Simulation summary

- monoclinic Cd₂ZnSSe₂ in Cm, ε_biax = +2% in the (100) plane, all other strains zero: HSE06@PBE (remark: doubtful: the k-mesh, or the interpolation on it, may be too coarse) theoretical smallest direct gap 1.521 eV
- triclinic lithium ditungstate in P1̄, ε_biax = +2% in the (001) plane, all other strains zero: r2SCAN theoretical smallest direct gap 4.022 eV [experiment: unstrained Li2W2O7 (P-1): optical gap 4.03 eV (powder, absorption onset in UV-Vis diffuse reflectance)]
- HfSn3O8 in Cmmm, -1.5% biaxial strain in the (001) plane, other dimensions held: PBE theoretical smallest direct gap 1.897 eV
- zinc-blende ZnSe in F-43m, +3% biaxial strain in the (001) plane, other dimensions held: HSE06@PBE theoretical smallest direct gap 2.033 eV [experiment: unstrained ZnSe (cubic, F-43m): band gap 2.8 eV]
- InGaO3 in Pnma: HSE06 theoretical smallest direct gap 3.039 eV [experiment: InGaO3 (β-Ga2O3 type, C2/m): band gap 3.3 eV (approximate)]
- CsRbSn2Br6 in P4/mmm: vdW-DF-cx theoretical smallest direct gap 0.666 eV
- 6H-silicon carbide in P6₃mc, relaxed from P63mc polymorph 2: HSE06@PBE theoretical smallest direct gap 4.159 eV [experiment: SiC (cubic, F-43m): smallest direct gap 6.0 eV (300 K)]
- orthorhombic B₃NP₂ in Imm2: HSE06@PBE theoretical smallest direct gap 1.884 eV
- ordered MoS₀.₅Se₁.₅, freestanding sheet: PBE0@PBE theoretical smallest direct gap 2.676 eV
- tetragonal Ta₃SbO₁₀ in P4mm, at 9 GPa: PBE theoretical smallest direct gap 1.439 eV
- hexagonal ordered Ge₁.₅Si₁.₅N₄ in P6̄, ε_[0001] = +2%, uniaxial: LAK theoretical smallest direct gap 4.085 eV
- indium monosulfide, freestanding sheet: HSE06 theoretical smallest direct gap 3.028 eV
- Al5Ga3N8 in P-4, -2.4% biaxial strain in the (100) plane: PBE+D3(BJ) theoretical smallest direct gap 3.165 eV
- trigonal GaB₂N₂P in P3m1, at 15 GPa: TASK theoretical smallest direct gap 1.972 eV
- cubic niobium iron antimonide in F4̄3m: HSE03 theoretical smallest direct gap 1.905 eV
- trigonal MgCd₂ZnSe₄ in P3m1: HSE06@PBE theoretical smallest direct gap 1.915 eV
- trigonal Si₃Ge₂Sn in P3m1, (0001)-plane biaxial strain: +1%: GW (G0W0@PBE) theoretical smallest direct gap 0.508 eV
- tetragonal Ga₃P₂Sb in I4̄m2, ε_biax = -4.5% in the (110) plane, all other strains zero: HSE06@PBE theoretical smallest direct gap 1.058 eV [experiment: Ga3P2Sb (alloy, F-43m): band gap 1.7 eV (film, spectroscopic ellipsometry)]
- hexagonal InScO₃ in P6₃/mmc, in the InGaO₃ lattice: PBE theoretical smallest direct gap 2.783 eV
- trigonal HfSi₅C₆ in P3m1: r2SCAN+rVV10 theoretical smallest direct gap 1.568 eV
- tetragonal Na₅AuO₂S in P4/mmm: PBE0@PBE theoretical smallest direct gap 4.248 eV
- orthorhombic tridymite (silica) in C222₁, (001)-plane biaxial strain: +2%: HSE06 theoretical smallest direct gap 7.216 eV [experiment: unstrained SiO2 (P42/mnm): optical gap 8.75 eV (single crystal, 290 K, optical absorption threshold)]
- tetragonal Li₂TaSbO₆ in P4/m: PBE theoretical smallest direct gap 2.441 eV
- rutile SnO2 in P42/mnm, +3% biaxial strain in the (001) plane: HSE06@PBE theoretical smallest direct gap 2.463 eV [experiment: SnO2 (P42/mnm): band gap 3.5 eV (n-type electrode)]